First-principles data

Compound & Symmetry & System & experiment & Functional & Remark & Result \\
\hline
NaLuSe2 & R-3m & - & - & MACE-MPA-0 (machine-learned potential) & without LO-TO splitting & top optical phonon 172 cm-1 \\
K$_{2}$ZnSnSeTe$_{3}$ & Cm, monoclinic & - & - & r²SCAN & without LO-TO splitting & top optical phonon 212 cm-1 \\
TiPtNiZn & I-4m2 & -0.75% uniaxial strain along [100] & - & HSE & doubtful: the average over energy may be far from the value at the Fermi level itself, and can even change the other way & density of states within about 0.2 eV of the Fermi level 0.104 states/eV per atom \\
Ba$_{3}$Y$_{4}$O$_{9}$ & R-3, rhombohedral & at the lattice parameters of Ba$_{3}$In$_{4}$O$_{9}$ & unstrained Ba3Y4O9 (R3): band gap 5.59 eV (powder, diffuse reflectance) & GGA-PBEsol & - & calculated smallest direct gap 3.946 eV \\